GeSi7 (P-43m, #215); Tersoff (force field) (remark: without LO-TO splitting); highest zone-center phonon frequency 527 cm⁻¹
Ge2Te5Y2 (P-3m1, #164); GW (G0W0@PBE); calculated band gap 1.30 eV
BiNaSSe (I41md, #109), ε_biax = -1% in the (110) plane; PBEsol; volume 24.1 Å³ per atom
CrF3 (R-3c, #167), ε_biax = +1.2% in the (0001) plane; PBEsol+U; largest spin moment on one atom 2.860 μB [lab value: unstrained CrF3 (R-3c): ordered moment = 3 μB (for Cr, 4.2 K)]
Li3Ag (Fm-3m); vdW-DF2; density of states within about 0.2 eV of the Fermi level 0.374 states/eV per atom; mean Fermi velocity 7.577 10⁵ m/s; shear modulus (Hill average) 8.97 GPa; Young's modulus (Hill average) 24.60 GPa; elastic constant C11 33.27 GPa; elastic constant C12 30.91 GPa
Ru (Fm-3m); PBE; volume 13.8 Å³ per atom [lab value: Ru (P63/mmc): volume = 13.57 Å³/atom (diffraction)]
N4Ti3Zr (Imma, #74); r2SCAN (remark: doubtful: it includes the strain energy of another functional's geometry); formation energy -1.92 eV per atom
AgCuN (P-6m2); LDA; calculated band gap 0.00 eV